Experimentally, Co3CdN (Pm-3m) has a volume of 11.34 Å³/atom (diffraction). Within DFT-r2SCAN, cubic Co$_{3}$CdN (Pm$\bar{3}$m) is found to have a cell volume per atom of 11.2 Å^3/atom.
Within DFT-r2SCAN, orthorhombic Ag$_{7}$Zn$_{2}$InSb$_{2}$ (Cmmm) is found to have an unsigned quadrupole coupling constant (QCC) of In of 21.4 MHz, a highest-frequency In NQR line of 3.49 MHz, an EFG tensor eigenvalue V$_{zz}$ for Sb of -2.92 ×10²¹ V/m², a η of the EFG at Sb of 0.01, an unsigned quadrupole coupling constant (QCC) of Sb of 38.4 MHz and a highest-frequency Sb NQR line of 11.5 MHz.